HSE predicts that monoclinic Ag$_{3}$PS$_{2}$Te$_{2}$ (C2) has a calculated energy band gap of 1.52 eV.

N12-SX gives rhombohedral AlBP$_{2}$ (R3m) (at 1.5 GPa) a calculated energy band gap of 1.33 eV.

LDA gives trigonal Sc$_{2}$S (P$\bar{3}$m1) (on the lattice of Sc2Se) a calculated energy band gap of 0.00 eV.

HSE gives orthorhombic Cu$_{3}$BaO$_{4}$ (Cmmm) (+1% biaxial strain in the (010) plane) (remark: doubtful) a calculated energy band gap of 2.65 eV.

HSE gives tetragonal SnFr$_{2}$Cl$_{4}$ (I4/mmm) a calculated energy band gap of 2.12 eV.

DD-RSH-CAM gives tetragonal ordered Mg$_{0.5}$Hg$_{0.25}$Zn$_{0.25}$Te (P$\bar{4}$m2) a calculated energy band gap of 2.13 eV.

optB88-vdW gives tetragonal CaCsP (P4/nmm) (+1% biaxial strain in the (001) plane) a calculated energy band gap of 1.72 eV.

HSE gives SiSn (Fmmm) a calculated energy band gap of 0.00 eV.

DSH gives cubic PbRhTiLi (F$\bar{4}$3m) a calculated energy band gap of 1.18 eV.

HSE gives rhombohedral Al$_{2}$Bi$_{2}$BaO$_{7}$ (R32) a calculated energy band gap of 4.64 eV.

LDA predicts that orthorhombic Ga$_{2}$InNAs$_{2}$ (Imm2) (+3.38% shear strain between [100] and [001]) has a calculated energy band gap of 0.00 eV.

B3LYP gives monoclinic Mg$_{2}$BN$_{2}$Br (C2/c) a calculated energy band gap of 5.09 eV.

r²SCAN predicts that α-Sr2VO4 (I4/mmm) (+0.8% biaxial strain in the (100) plane) has a calculated energy band gap of 0.00 eV. Experimentally, Sr2VO4 (I4/mmm) has a band gap of 0.2 eV (film, optical conductivity).

r2SCAN+rVV10 gives tetragonal VZrTi$_{2}$Ge$_{2}$ (P$\bar{4}$m2) (-1.5% biaxial strain in the (001) plane, other dimensions held) a calculated energy band gap of 0.00 eV.

LDA predicts that rhombohedral PtTi$_{2}$N (R$\bar{3}$m) has a calculated energy band gap of 0.00 eV.

PBE0 predicts that orthorhombic Bi$_{2}$O$_{2}$S (Pnnm) has a calculated energy band gap of 2.18 eV.